We ran r2SCAN meta-GGA on Heusler LuPd2Sn and found that its volume is 18.5 Å³/atom. Measurements on LuPd2Sn (Fm-3m) find a volume of 18.34 Å³/atom (diffraction).